First-principles data

formula, symmetry, functional, formation energy [eV atom⁻¹], expt.
tetragonal Ba4 Ga5 Li1 Se12, "P-421c, no. 114", revPBE, -1.20, -
hexagonal La2O2S, P-3m1, HSE06+D3, -3.42, "formation enthalpy -1724 kJ/mol (powder, average of compiled experimental values)"